First-principles data

Task: estimate the r2SCAN meta-GGA result for the (151) surface plane of Pd5Mn in Cmmm.
Answer: electron work function 4.77 eV

Task: estimate the r2SCAN meta-GGA result for the (10-12) surface plane of AlCeSi2 in P-3m1.
Answer: electron work function 3.53 eV

Q: What does r2SCAN meta-GGA give for LuB2C in Pbam?
A: The magnetic moment is 0.00 μ_B/atom.

Q: What does r2SCAN meta-GGA give for MgBeTe2 in I-42d?
A: The clamped-ion permittivity ε∞ computed with the r2SCAN functional is 5.94.

Q: What does HSE06 hybrid DFT give for VAgRb2Cl6 in P-3m1?
A: The theoretical min. direct gap is 2.79 eV, the volumetric mass density is 3.05 g/cm³ and the E_compound − E_competing phases is 11 meV atom⁻¹.

Task: estimate the r2SCAN meta-GGA result for the (211) surface of Hf2N in P42/mnm.
Answer: electron work function 3.37 eV

Q: What does r2SCAN+U give for crednerite MnCuO2 (remark: not an altermagnet)?
A: The maximum spin polarization of the current over all directions is 0.00 %, the max. AM spin splitting is 0.00 eV and the avg. altermagnetic splitting ΔE_avg is 0.000 eV.

Task: estimate the r2SCAN meta-GGA result for InY4N3 in P63/mmc.
Answer: cell volume per atom 17.9 Å³/atom

Task: estimate the derived from AFQMC on cohesion (with the RPA's size correction) result for SnSr3S4 in Cmmm.
Answer: correlation part of the cohesive energy 1.53 eV/atom

Q: What does r2SCAN+rVV10 give for ZnBaO2 in P3121?
A: The elastic shear modulus is 36 GPa and the tensile modulus is 97 GPa.

Task: estimate the r2SCAN+rVV10 result for Cs2Sr3Br8 in C2/m.
Answer: volumetric mass density 3.36 g/cm³, E_compound − E_competing phases 68 meV atom⁻¹ and cohesive energy 3.74 eV/atom

Q: What does r2SCAN meta-GGA give for MnW in Pm-3m?
A: The cell volume per atom is 13.9 Å³/atom.

Task: estimate the r2SCAN meta-GGA result for Ca3C3Cl2 in Cmcm.
Answer: magnetic moment 0.00 μ_B/atom

Task: estimate the r2SCAN meta-GGA result for La3Al2Ge2 in Immm (no spin).
Answer: cell volume per atom 26.2 Å³/atom

Task: estimate the r2SCAN meta-GGA result for AgZr2Mg in P4mm.
Answer: volumetric mass density 6.15 g/cm³, E_compound − E_competing phases 8 meV atom⁻¹, cohesive energy 4.09 eV/atom and density of states at the Fermi energy 0.54 per eV per atom

Q: What does r2SCAN meta-GGA give for NiGd6Te2 in P-62m?
A: The magnetic moment is 5.30 μ_B/atom.

Q: What does PBEsol+DMFT at 600 K with a fixed double counting, paramagnetic give for YNi2 in Fd-3m (double counting: fixed, bands: pbesol, kelvin: 600)?
A: The energy gap from paramagnetic DMFT is 0.0 eV, the m*/m_DFT from DMFT is 1.22, the DMFT Sommerfeld coefficient per mole of formula units is 3.1 mJ/(mol K²), the largest long-lived local moment along one axis in paramagnetic DMFT is 0.04 Bohr magnetons and the largest equal-time local moment along one axis in DMFT is 1.02 Bohr magnetons.

Q: What does r2SCAN meta-GGA give for the (111) surface of CePd2GaSi in P4/nmm?
A: The electron work function is 3.95 eV.

Q: What does r2SCAN meta-GGA give for the (131) surface plane of Sn2ZnSr in Cmcm?
A: The electron work function is 3.76 eV.

Q: What does r2SCAN+rVV10 give for ordered Mg0.5Hg0.5S in Pmn21?
A: The elastic shear modulus is 17 GPa and the tensile modulus is 46 GPa.

Q: What does r2SCAN meta-GGA give for Au2Pt in P-3m1?
A: The bulk elastic modulus is 191 GPa.

Q: What does r2SCAN meta-GGA give for CuAu-type In0.5Ga0.5P?
A: The enthalpy of formation is -0.42 eV/atom.

Task: estimate the G0W0 with spin-orbit coupling result for ZnBeTe2 in P-4m2.
Answer: theoretical bandgap energy 2.74 eV

Q: What does r2SCAN meta-GGA give for tetragonal InTe?
A: The bulk elastic modulus is 23 GPa.
In experiments on InTe (I4/mcm), the bulk modulus is 28.7 GPa (high-pressure diffraction).

Q: What does r2SCAN meta-GGA give for the (211) surface plane of ZnCo2Zr2 in P4/mbm?
A: The electron work function is 3.96 eV.

Q: What does r2SCAN meta-GGA give for ZnHg2S3 in Cmc21?
A: The relative mass loss Δm/m0 for the first S removal step is 11.4 %.

Task: estimate the r2SCAN meta-GGA result for BaN2 in C2/c.
Answer: enthalpy of formation -0.68 eV/atom
In the lab, it shows a formation enthalpy of -172 kJ/mol.

Task: estimate the r2SCAN meta-GGA result for NiTa3B3 in Cmcm.
Answer: magnetic moment 0.00 μ_B/atom

Task: estimate the r2SCAN meta-GGA result for IrBa2N2 in I4/mmm.
Answer: magnetic moment 0.13 μ_B/atom

Q: What does derived from DFT (r2SCAN) give for Si?
A: The r²SCAN bandgap before the G₀W₀ correction is 0.77 eV.

Q: What does r2SCAN meta-GGA give for AlGaMn in P4/nmm?
A: The maximum on-site magnetic moment is 2.58 Bohr magnetons, the spontaneous magnetization is 0.00 T, the magnitude of the spin polarisation of the Fermi-level density of states is 0.00 % and the E(lowest non-FM order) − E(FM) is -25 meV per magnetic atom.

Task: estimate the r2SCAN meta-GGA result for the (11-22) surface plane of xifengite (Fe5Si3).
Answer: surface energy σ 1.92 J/m²